{"formula": "(110) NbSeBr3 surface", "sg": "No. 13", "case": "slab: large", "xc": "the study of adsorption in HSE06 (starting from r2SCAN+rVV10's structures)", "energy of hydrogen adsorption with the Heyd–Scuseria–Ernzerhof (HSE06) functional [eV]": 1.14}
{"formula": "Hf3ZnO", "sg": "Cmcm", "xc": "r2SCAN+rVV10, from the elastic constants", "vL (polycrystal) [km s⁻¹]": 4.73, "polycrystalline shear wave velocity vs [km s⁻¹]": 2.67, "Debye temperature θD calculated from elastic constants [K]": 347}
{"formula": "Ti6SiC4", "sg": "No. 194", "xc": "r2SCAN", "net magnetization [Bohr magnetons per atom]": 0.00}
{"formula": "ScZr2Sb", "sg": "No. 131", "xc": "r2SCAN", "V/N [Å^3/atom]": 22.2}
{"formula": "La2FeSn4", "sg": "Amm2", "xc": "r2SCAN", "max. atomic moment [μ_B]": 2.65, "magnetic polarization J [T]": 0.00, "abs(P(EF)) [%]": 0.00, "FM stabilisation energy against the most favourable competing order [meV per magnetic atom]": -18}
{"formula": "hexagonal Gd2O3", "xc": "an estimate of Ce³⁺'s light (PBEsol ΔSCF and a learned potential's force constants, scaled to measurement)", "est. Ce(III) 5d-to-4f transition energy in emission [eV]": 2.94}
{"formula": "Ca2CdS3", "sg": "No. 43", "xc": "r2SCAN", "formation energy per atom [eV/atom]": -1.68}
{"formula": "Pb3Mg2O8", "sg": "No. 186", "xc": "HSE06", "theoretical minimum vertical gap between the valence and conduction bands [eV]": 2.09, "theoretical band gap with SOC [eV]": 2.09, "crystal density [g/cm^3]": 7.75, "energy above the convex hull of competing phases [meV per atom]": 72}
{"formula": "ZrW7Si16O48", "sg": "C2", "xc": "r2SCAN+U", "G [GPa]": 39, "tensile modulus [GPa]": 104}
{"formula": "ScCoAl5", "sg": "P4/mmm", "case": "elements: metals", "xc": "r2SCAN", "lowest energy change on exchanging the positions of two dissimilar atoms [eV]": 2.75}
{"formula": "ordered Hg0.2Cd0.8S", "sg": "No. 36", "xc": "r2SCAN", "net magnetization [Bohr magnetons per atom]": 0.00}
{"formula": "β-NiZn", "sg": "Pm-3m", "xc": "r2SCAN+rVV10", "remark": "the magnetic order is undecided", "net magnetization [Bohr magnetons per atom]": 0.10}
{"formula": "InVO4-V", "xc": "G0W0 with spin-orbit coupling", "theoretical band gap [eV]": 2.96}
{"formula": "KAg2In3", "sg": "No. 191", "xc": "r2SCAN", "crystal density [g/cm^3]": 6.54, "energy above the convex hull of competing phases [meV per atom]": 70, "crystal binding energy relative to isolated atoms [eV/atom]": 2.40, "DOS at EF [per eV per atom]": 0.42}
{"formula": "CuAlTeSe", "sg": "Cc", "xc": "derived from HSE06, and from the study of doping limits (r2SCAN, against HSE06's band edges)", "energy span from the hole-doping limit to the electron-doping limit [eV]": 1.11}
{"formula": "defect chalcopyrite CdAl2Se4", "sg": "No. 82", "xc": "r2SCAN", "net magnetization [Bohr magnetons per atom]": 0.00}
{"formula": "CaMg3Al8", "sg": "No. 156", "xc": "r2SCAN", "formation energy per atom [eV/atom]": -0.09}
{"formula": "NiCrTe4", "sg": "No. 10", "xc": "r2SCAN+rVV10", "energy barrier for interlayer sliding [meV/Å^2]": 5.76, "sliding energy barrier (higher value if there are two interlayer gaps) [meV/Å^2]": 5.76}
{"formula": "As2Se3", "sg": "R-3m", "xc": "HSE06+D3", "theoretical minimum vertical gap between the valence and conduction bands [eV]": 0.59, "theoretical band gap with SOC [eV]": 0.50, "crystal density [g/cm^3]": 5.94, "energy above the convex hull of competing phases [meV per atom]": 21, "observed": "As2Se3 (amorphous): optical gap 1.75 eV (approximate); As2Se3 (amorphous, glass): density 4.69 g/cm³; As2Se3 (phase not stated): smallest direct gap 2.2 eV (single crystal, optical absorption and photoconduction)"}
{"formula": "CdSnSbAs", "sg": "No. 9", "xc": "r2SCAN", "V/N [Å^3/atom]": 31.5}
{"formula": "half-Heusler ScPdSb", "sg": "No. 216", "xc": "r2SCAN", "formation energy per atom [eV/atom]": -1.14}
{"formula": "ordered CdSe0.5S0.5", "sg": "No. 156", "xc": "HSE06", "B (HSE06) [GPa]": 54, "shear modulus calculated with the HSE06 hybrid functional [GPa]": 17, "HSE06 Young's modulus [GPa]": 47}
{"formula": "Ca3Si2O7", "sg": "P21/c", "case": "interstitial Ag", "xc": "r2SCAN, against HSE06's band edges", "donor ionization energy [eV]": 1.91, "energy of the defect's acceptor level (E_VBM = 0) [eV]": 4.61}
{"formula": "Sc2AgGe2", "sg": "No. 127", "xc": "r2SCAN", "theoretical band gap [eV]": 0.00}
{"formula": "Cs3Hg2MnCl9", "sg": "R-3m", "xc": "HSE06+D3", "theoretical minimum vertical gap between the valence and conduction bands [eV]": 2.32, "theoretical band gap with SOC [eV]": 2.25, "crystal density [g/cm^3]": 4.44}
{"formula": "TbPo", "sg": "Fm-3m", "xc": "r2SCAN+rVV10", "crystal density [g/cm^3]": 9.76, "energy above the convex hull of competing phases [meV per atom]": 69, "DOS at EF [per eV per atom]": 0.64}
{"formula": "K2PdF5", "sg": "P4/mmm", "case": "(100) surface", "xc": "r2SCAN+rVV10", "remark": "about 2.5 eV more on a face of like energy", "electron affinity (semilocal DFT) [eV]": 2.70, "ionization energy (IE) calculated with a semilocal XC functional [eV]": 3.82}
{"formula": "(001) ZrAu3 surface", "sg": "No. 59", "xc": "r2SCAN+rVV10", "work function [eV]": 4.65}
{"formula": "Ta3Fe8Al", "sg": "P3m1", "case": "(10-10) surface", "xc": "r2SCAN", "surface formation energy [J/m²]": 2.67}
{"formula": "Ba2NiZr3F20", "sg": "No. 1", "xc": "HSE06", "theoretical minimum vertical gap between the valence and conduction bands [eV]": 3.83}
{"formula": "Sc21N13", "sg": "R3", "case": "no spin", "xc": "r2SCAN", "crystal density [g/cm^3]": 3.74, "crystal binding energy relative to isolated atoms [eV/atom]": 5.94, "DOS at EF [per eV per atom]": 0.709}
{"formula": "SrPd2In", "sg": "No. 194", "xc": "r2SCAN", "G [GPa]": 25, "tensile modulus [GPa]": 65}